Simulation summary

Cs2SnI6 in Fm-3m by r²SCAN+rVV10 -> lattice parameter a 11.613 Å [observed: a = 11.628 Å (cubic vacancy-ordered perovskite, powder XRD)]